Computed values

## LiIn (Fd-3m)
r²SCAN0 results
isotropic shear modulus: 32.9 GPa
E_iso: 79.4 GPa
isotropic Poisson's ratio: 0.205
single-crystal elastic constant C11: 65.3 GPa
single-crystal elastic constant C12: 34.7 GPa
single-crystal elastic constant C13: 34.7 GPa
observed: C11 = 55.89 GPa (single crystal, 293 K, ultrasonic), C12 = 41.69 GPa (single crystal, 293 K, ultrasonic)

## zinc-blende gallium monophosphide
HSE06+D3 results
isotropic shear modulus: 59.1 GPa
E_iso: 147 GPa
isotropic Poisson's ratio: 0.242
single-crystal elastic constant C11: 149 GPa
single-crystal elastic constant C12: 67.5 GPa
single-crystal elastic constant C13: 67.5 GPa
observed: shear modulus = 56.5 GPa, Young's modulus = 142.9 GPa (zincblende, isotropic polycrystal average), Poisson's ratio = 0.31 (single crystal), C11 = 141.2 GPa (cubic ZnS structure), C12 = 62.03 GPa (zinc blende, 300 K)

## L12 scandium trialuminide
revPBE results
isotropic shear modulus: 67.2 GPa
E_iso: 159 GPa
isotropic Poisson's ratio: 0.183
single-crystal elastic constant C11: 173 GPa
single-crystal elastic constant C12: 38.9 GPa
single-crystal elastic constant C13: 38.9 GPa
observed: shear modulus = 68 GPa (L1_2, 298 K), Young's modulus = 166 GPa (295 K), Poisson's ratio = 0.22 (L1_2, 298 K)

## AlB2-type chromium diboride
B3LYP results
isotropic shear modulus: 190 GPa
E_iso: 444 GPa
isotropic Poisson's ratio: 0.169
single-crystal elastic constant C11: 616 GPa
single-crystal elastic constant C12: 104 GPa
single-crystal elastic constant C13: 65.4 GPa
observed: shear modulus = 175 GPa (single crystal, 300 K, rectangular parallelepiped resonance), Young's modulus = 540 GPa, Poisson's ratio = 0.206 (single crystal, 300 K, rectangular parallelepiped resonance), C11 = 583.7 GPa (single crystal, 300 K, rectangular parallelepiped resonance), C12 = 117.3 GPa (single crystal, 300 K, rectangular parallelepiped resonance), C13 = 119.7 GPa (single crystal, 300 K, rectangular parallelepiped resonance)

## L12 Cu3Au (Pm-3m)
revPBE results
isotropic shear modulus: 42.3 GPa
E_iso: 114 GPa
isotropic Poisson's ratio: 0.353
single-crystal elastic constant C11: 162 GPa
single-crystal elastic constant C12: 113 GPa
single-crystal elastic constant C13: 113 GPa
observed: C11 = 190.7 GPa (fcc, single crystal, ordered), C12 = 138.3 GPa (single crystal); Cu3Au (fcc, Fm-3m): Young's modulus = 114.74 GPa (polycrystal)

## rock-salt SrTe (Fm-3m)
HSE06+D3 results
isotropic shear modulus: 24.5 GPa
E_iso: 60.8 GPa
isotropic Poisson's ratio: 0.240
single-crystal elastic constant C11: 99.8 GPa
single-crystal elastic constant C12: 8.7 GPa
single-crystal elastic constant C13: 8.7 GPa

## KAl3(SO4)2(OH)6 (R-3m)
SCAN results
isotropic shear modulus: 54.1 GPa
E_iso: 129 GPa
isotropic Poisson's ratio: 0.190
single-crystal elastic constant C11: 195 GPa
single-crystal elastic constant C12: 52.9 GPa
single-crystal elastic constant C13: 28.8 GPa

## spherocobaltite (cobaltous carbonate)
DFT (PBE) results
isotropic shear modulus: 50.3 GPa
E_iso: 132 GPa
isotropic Poisson's ratio: 0.310
single-crystal elastic constant C11: 222 GPa
single-crystal elastic constant C12: 106 GPa
single-crystal elastic constant C13: 70.2 GPa

## mullite-type PbAlO4B
rev-vdW-DF2 results
isotropic shear modulus: 49.5 GPa
E_iso: 124 GPa
isotropic Poisson's ratio: 0.252
single-crystal elastic constant C11: 84.5 GPa
single-crystal elastic constant C12: 34.7 GPa
single-crystal elastic constant C13: 86.3 GPa

## Nb2CAs MAX phase
BEEF-vdW results
isotropic shear modulus: 119 GPa
E_iso: 299 GPa
isotropic Poisson's ratio: 0.252
single-crystal elastic constant C11: 323 GPa
single-crystal elastic constant C12: 107 GPa
single-crystal elastic constant C13: 156 GPa

## barium manganese phosphide (BaMn2P2) (No. 139)
DFT (PBEsol) results
isotropic shear modulus: 52.3 GPa
E_iso: 132 GPa
isotropic Poisson's ratio: 0.266
single-crystal elastic constant C11: 157 GPa
single-crystal elastic constant C12: 74.5 GPa
single-crystal elastic constant C13: 68.7 GPa

## dimorphite (tetraarsenic trisulfide)
MS2 results
isotropic shear modulus: 2.52 GPa
E_iso: 6.38 GPa
isotropic Poisson's ratio: 0.266
single-crystal elastic constant C11: 8.5 GPa
single-crystal elastic constant C12: 3.4 GPa
single-crystal elastic constant C13: 4.0 GPa

## cubic strontium titanium trioxide
hybrid DFT (HSE06) results
isotropic shear modulus: 125 GPa
E_iso: 308 GPa
isotropic Poisson's ratio: 0.235
single-crystal elastic constant C11: 356 GPa
single-crystal elastic constant C12: 112 GPa
single-crystal elastic constant C13: 112 GPa
observed: shear modulus = 115 GPa, Young's modulus = 267 GPa, Poisson's ratio = 0.23, C11 = 318 GPa (cubic, single crystal, 298 K), C12 = 102.5 GPa (single crystal, 293 K, ultrasonic)

## fcc calcium metal (No. 225)
r²SCANh results
isotropic shear modulus: 10.1 GPa
E_iso: 25.5 GPa
isotropic Poisson's ratio: 0.259
single-crystal elastic constant C11: 23.3 GPa
single-crystal elastic constant C12: 14.8 GPa
single-crystal elastic constant C13: 14.8 GPa
observed: shear modulus = 7.5 GPa (fcc), Young's modulus = 19.6 GPa (fcc, 300 K, annealed), Poisson's ratio = 0.31 (fcc, polycrystal), C11 = 22.8 GPa (single crystal), C12 = 16 GPa (single crystal)

## matlockite-type SrClF (P4/nmm)
DFT (LDA) results
isotropic shear modulus: 30.8 GPa
E_iso: 79.5 GPa
isotropic Poisson's ratio: 0.293
single-crystal elastic constant C11: 106 GPa
single-crystal elastic constant C12: 35.8 GPa
single-crystal elastic constant C13: 50.0 GPa
observed: C11 = 93.8 GPa (ultrasonic and Brillouin scattering), C12 = 29.6 GPa (ultrasonic and Brillouin scattering)

## Cr2AlC MAX phase (P63/mmc)
vdW-DF3-opt2 results
isotropic shear modulus: 136 GPa
E_iso: 327 GPa
isotropic Poisson's ratio: 0.202
single-crystal elastic constant C11: 358 GPa
single-crystal elastic constant C12: 72.3 GPa
single-crystal elastic constant C13: 107 GPa
observed: shear modulus = 105 GPa (polycrystal, ultrasonic speeds of sound), Young's modulus = 282 GPa (211 MAX phase), Poisson's ratio = 0.2